Hf2N5Ti2W (space group Imm2) by MACE-MPA-0 (machine-learned potential) → softest optical mode frequency at q = 0 (negative if unstable) -56.05 1/cm
cubic perovskite O3SrTi, uniaxially strained by +3% along [111] by PW91 → computed energy band gap 1.71 eV; vs experiment: unstrained O3SrTi (Pm-3m): band gap = 3.2 eV (powder, photoelectrochemical photocurrent spectrum)
GeMn5NiSn (space group Amm2), uniaxially strained by -0.5% along [001] by DFT (PBE) → density of states N(E) averaged over approximately EF ± 0.2 eV 0.837 states/eV per atom, spin polarization near the Fermi level 8.26 %, largest single-site spin moment (m_max) 2.029 Bohr magnetons, E(ε) − E(0) 0.223 meV/atom, stress along the uniaxial loading direction (positive for tension) -1.086 GPa
HfN2Nb (space group P3m1) by DFT (PBE) → volume 14.1 Å³/atom
AlRu4TaTi2 (space group P4/mmm) by DFT (PBE) → density of states N(E) averaged over approximately EF ± 0.2 eV 0.187 states/eV per atom
TaGeSi (space group P3212) by DFT (PBEsol) → volume 15.1 Å³/atom
BaLiP (space group P-62m) by DFT (PBEsol) → lattice constant a 7.553 Å, unit-cell edge length c 4.522 Å, volumetric mass density 3.908 g/cm3, average nearest-neighbor distance ⟨dNN⟩ 2.989 Å
W2V2Se3Te5 (space group P3m1), spins alternating (0001) planes by rev-vdW-DF2 → volume 23.3 Å³/atom
L10 CuNi, uniaxially strained by -1% along [110] by DFT (LDA) (remark: doubtful) → density of states N(E) averaged over approximately EF ± 0.2 eV 1.075 states/eV per atom
Na2TiO3 (space group C2/c), +1% uniaxial strain along [001], other dimensions held by r2SCAN0 → computed minimum direct band gap 6.169 eV
AlGaInP3 (space group C2221) by DFT (LDA) → hole effective mass (harmonic mean over directions) 0.228 m_0
Ag2Cu3NiSn2 (space group Amm2), -1% biaxial strain in the (001) plane by DFT (PBEsol) → volume 15.0 Å³/atom
w-BN (space group P63mc), +0.75% biaxial strain in the (0001) plane by mBJ → me* 0.44 m_0
GaInNSb (space group Pmn21) by DFT (PBEsol) → density of states N(E) averaged over approximately EF ± 0.2 eV 0.271 states/eV per atom
hcp Ru (space group P63/mmc), +0.75% biaxial strain in the (0001) plane by optB86b-vdW → density of states N(E) averaged over approximately EF ± 0.2 eV 0.796 states/eV per atom, Fermi-surface average of vF 6.788 10⁵ m/s, E(ε) − E(0) 3.095 meV/atom, mean biaxial stress (tension positive) 4.894 GPa
rock-salt BrCs (space group Fm-3m) by MACE-MPA-0+D3(BJ) (machine-learned potential) → volume 47.0 Å³/atom